HISS gives VGeO4 [I-4] (-2% uniaxial strain along [001]) a calculated energy gap of 3.99 eV.

DFT (PBEsol) gives La4Ag3Zn [P4/mmm] (at a pressure of 4 GPa) a volume of 24.5 Å^3/atom.

DFT-LDA predicts that Sn2PbGeSe2Te2 [Pm] (-1.6% biaxial strain in the (001) plane) has a volume of 26.6 Å^3/atom.

rVV10 gives ordered In2Se2.5S0.5 [Cm] (remark: doubtful: the gap is so narrow that the bands may be inverted) an electron effective mass m* of 0.08 m0.

DFT (PBEsol) gives AgAlSeTe [I212121] (remark: doubtful) a mean clamped-ion dielectric constant of 8.337 and a mean long-wavelength refractive index of 2.887.

SCAN predicts that GaB2P3 [P3m1] has a volume of 14.4 Å^3/atom.

MACE-MPA-0 (machine-learned potential) predicts that ordered LaAl0.25Ga0.75 [Cm] has a largest normal-mode wavenumber at the simulation cell's Brillouin-zone center of 213.1 cm^-1.

DFT (PBEsol) gives Zr3CN2 [P-62m] a bulk resistivity at room temperature of 72.1 μΩ-cm.

PET-OMAD-S (machine-learned potential) gives CaRu2Al3 [P4/mmm] a softest optical mode frequency at q = 0 (negative if unstable) of 104.0 cm^-1.

MGGAC gives B4NP2As [R3m] a reciprocal of the direction-averaged inverse hole effective mass of 0.308 m0.

SevenNet-l3i5 (machine-learned potential) gives InGaPBi [P3m1] a Voigt–Reuss–Hill shear modulus of 19.03 GPa, a VRH Young's modulus of 49.85 GPa, an elastic stiffness coefficient c11 of 64.05 GPa, an elastic stiffness coefficient c12 of 27.50 GPa, an elastic stiffness coefficient c13 of 29.74 GPa and an elastic stiffness coefficient c33 of 97.96 GPa.

RPA@r2SCAN predicts that CaSnSe2 [P4/mmm] has a formation energy of -1.35 eV/atom.

DFT (PBEsol) predicts that Mg2Zn2TeS3 [Cm] (remark: doubtful) has a reciprocal of the direction-averaged inverse hole effective mass of 0.419 m0.

AM05 gives MnP-type PdSn a volume of 18.9 Å^3/atom. When PdSn (Pnma) is measured, the volume is 18.74 Å³/atom (diffraction).

DFT (r2SCAN) predicts that ScAgS2 [P-421m] has a θD from elastic constants of 343.1 K.

DFT (PBEsol) gives HfWSi2C4 [P3m1] a volume of 12.1 Å^3/atom.